We ran GGA-PBE on Al3YO6 (space group No. 12) ((001) biaxial strain, ε = +0.75%) and found that its lattice constant a is 10.86 angstrom, its lattice parameter b is 3.310 angstrom, its lattice parameter c is 6.914 angstrom, its ρ is 3.744 g/cm^3, its mean nearest-neighbor separation is 1.851 angstrom and its shortest bond length from Y to its first coordination sphere is 2.236 angstrom.
We ran GW (G₀W₀@PBE) on In2PAs (space group P3m1) and found that its calculated energy band gap is 0.61 eV.
When VS2O6 (space group No. 14) is calculated with PBE+U, the lattice constant a is 5.068 angstrom, the lattice parameter b is 7.222 angstrom, the lattice parameter c is 8.947 angstrom and the β (conventional cell) is 123.7 degrees.
We ran PET-OMat-S (machine-learned potential) on HfZrV2O8 (space group C222) and found that its volume is 12.9 Å3/atom.
We ran r2SCAN+D3(BJ)-ATM on CdCl2-type MgCl2 and found that its volume is 22.3 Å3/atom. In experiments on it, the volume is 21.88 Å³/atom (diffraction).
We ran HSE on AgCsO (space group No. 63) and found that its calculated energy band gap is 2.45 eV.
When fcc Ir (space group No. 225) is calculated with LAK, the volume is 14.6 Å3/atom. In the lab, it shows a volume of 14.15 Å³/atom (diffraction).
We ran rev-vdW-DF2 on SiGeC2 (space group P-6m2) (-2.25% biaxial strain in the (10-10) plane) and found that its energy difference ΔE with respect to the unstrained lattice is 11.16 meV atom⁻¹ and its average in-plane stress (tensile positive) is -5.372 GPa.
When CsCl-type CaHg (space group Pm-3m) is calculated with r²SCAN (remark: doubtful), the DOS near EF (about ±0.2 eV) is 0.602 states/eV per atom and the avg. Fermi velocity vF is 7.699 10⁵ m/s.
We ran GGA-PBE on NiO (space group R-3m) and found that its ΔHf is -0.60 eV/atom. When NiO (R-3m) is measured, the formation enthalpy is -239.7 kJ/mol (powder, 298 K, experimental value from Kubaschewski's thermochemical tables).
We ran GGA-PBE on ferroelectric LiNbO3 (space group R3c) (at 3 GPa) (remark: doubtful) and found that its average electron effective mass is 1.08 m₀.
When TiZr2HfN4 (space group No. 25) (Pmm2-type order, 62% pairs of dissimilar atoms) is calculated with GGA-PBE, the lattice constant a is 3.131 angstrom, the lattice parameter b is 5.407 angstrom, the lattice parameter c is 5.413 angstrom, the ρ is 8.424 g/cm^3 and the mean nearest-neighbor separation is 2.245 angstrom.